Simulation summary

formula; symmetry; case; measured; functional; theoretical band gap [eV]
Ga3PSb2; Imm2; (100) surface, 4.2 Å film; -; PBEsol; 1.18
Ga3SeTe2; -; 2D form; -; GLLB-SC; 2.33
copper indium oxide; R3m; (11-20) surface plane, 3.4 Å film; -; r2SCAN; 0.97
GaHf2; I4/mcm; (101) surface plane, 10.4 Å film; bulk GaHf2 (C16 (Al2Cu type), I4/mcm): band gap = 0 eV (a metal, no gap); PBE; 0.00
ordered SnS1.5Se0.5; C2/m; 2D form, 2 layers; -; r2SCAN+D3(BJ); 1.26
Bi2InSbTe6; Pm; 2D form, 1 layer; -; PBE+D3(BJ); 0.54
cesium dihydrogen arsenate; P21/m; -; -; r2SCAN; 4.82
InGa2P3; P3m1; (11-20) surface, 7.9 Å film; -; HSE06@PBE; 1.94
zinc-blende SiGe; F-43m; (110) surface, 11.9 Å film, hydrogen-capped; Si0.5Ge0.5 (alloy, amorphous): optical gap = 1.45 eV (film, hydrogenated a-Si,Ge:H, about 50 at.% Ge, glow discharge, Tauc plot); PW91; 1.04
B3GaP4; P-43m; -; -; GW (G0W0@PBEsol); 1.00
cadmium telluride; -; (110) surface plane, 11.7 Å film; bulk CdTe (F-43m): band gap = 1.45 eV (bulk); PBE; 1.26
ordered Cd0.75Hg0.25S0.5Se0.5; Cm; -; -; PBE; 0.30
Mg4O7Zn3; C2/m; -; -; revPBE; 2.31
calcium sulfate; F-43m; (110) surface plane, 6.0 Å film; -; HSE06@PBE; 6.88
CdO; P42/mnm; (001) surface, 7.2 Å film; bulk CdO (Fm-3m): optical gap = 2.2 eV; HSEsol; 1.76
Co2Ni2As3P; Pmm2; -; -; PBE; 0.00
zirconium diiodide; Pmn21; 2D form, 1 layer; bulk ZrI2 (β (WTe2 type), Pmn21): band gap = 0.1 eV (approximate, electrical); HSE06@PBE; 0.86
silica; I-4; -; SiO2 (phase not stated): band gap = 9.0 eV (300 K); PBEsol; 5.67
NiAs-type nickel antimonide; -; (10-10) surface plane, 10.3 Å film; -; r2SCAN; 0.00
NbSe8TaTiV; P-1; -; -; PBEsol; 0.00
iron mononitride; -; (110) surface slab, about 9 Å thick, with Al for the outermost Fe; -; PBE; 0.00
ordered CdSe0.5Te0.5; P3m1; (11-20) surface plane, 4.5 Å film; -; HSEsol; 2.94
Al3BAs4; R3m; (11-20) surface, 7.7 Å film; -; HSE06; 1.54
chalcopyrite CuGaSe2; I-42d; -; band gap = 1.69 eV (295 K, E0(A) transition); HSE06+D3(BJ); 1.11